Task: estimate the DFT (r2SCAN) result for β-Y2Si2O7 (space group C2/m).
Answer: volume 13.0 Å³ per atom
Experiment gives it a volume of 12.92 Å³/atom (280 K, diffraction).

Task: estimate the MACE-MPA-0 (machine-learned potential) result for LN-type ZnTiO3.
Answer: formation energy -2.51 eV per atom
Measurements on ZnTiO3 (R-3) find a formation enthalpy of -309.1 kcal/mol, or -2.681 eV/atom (298 K).

Q: What does DFT (LDA) give for Sc2InGaO6 (space group Cm)?
A: The formation energy is -2.86 eV per atom.

Q: What does PET-OMat-S (machine-learned potential) give for monoclinic LiCo3O6 (space group C2/m) (+1% equibiaxial strain in (001))?
A: The energy relative to the unstrained cell is 2.071 meV/atom and the mean in-plane stress, positive in tension is 3.243 GPa.

Q: What does DFT-PBEsol give for orthorhombic Ni3Cu3InSn (space group Pmm2)?
A: The net magnetic moment is 0.03 μB per atom.

Task: estimate the DFT (r2SCAN) result for cubic AuInCr4S8 (space group F-43m) (AFM stacking of FM (001) layers).
Answer: largest spin moment on one atom 2.608 μB

Task: estimate the DFT-PBEsol result for hexagonal RhCu (space group P-6m2) (-1% equibiaxial strain in (0001)) (remark: doubtful).
Answer: largest spin moment on one atom 0.000 μB

Task: estimate the DFT-PBEsol result for O3-NaCrO2 (space group R-3m) (on the lattice of NaMoO2).
Answer: largest spin moment on one atom 2.672 μB

Task: estimate the DFT-PBEsol result for defect chalcopyrite ZnIn2Te4.
Answer: formation energy -0.32 eV per atom

Task: estimate the HSE06@PBE result for tetragonal Li3PS4 (space group I-42m) (ε_[110] = +2%, uniaxial).
Answer: calculated band gap 3.95 eV

Task: estimate the DFT (r2SCAN) result for monoclinic Mg3CdZn2Te6 (space group Pm).
Answer: volume 32.2 Å³ per atom

Q: What does DFT-PBEsol give for a two-dimensional structure of PbSeO3 (biaxial strain ε_∥ = +1.5%)?
A: The mean electron effective mass is 1.03 electron masses.

Q: What does SevenNet-l3i5 (machine-learned potential) give for zincite (ZnO) (ε_[1-100] = +1%, uniaxial)?
A: The energy relative to the unstrained cell is 0.430 meV/atom and the uniaxial stress, positive in tension is 1.111 GPa.

Q: What does DFT-PBE give for orthorhombic Ba2NbSnO6 (space group Pmm2)?
A: The density of states within about 0.2 eV of the Fermi level is 0.111 states/eV per atom.

Q: What does r2SCAN+rVV10 give for trigonal CoRu (space group P3m1) (remark: doubtful: it includes the strain energy of another functional's geometry)?
A: The formation energy is 0.22 eV per atom.

Q: What does MACE-MPA-0 (machine-learned potential) give for Cu3Ag3Sn2 (space group Pmm2) (remark: without LO-TO splitting)?
A: The highest zone-center phonon frequency is 165 cm⁻¹.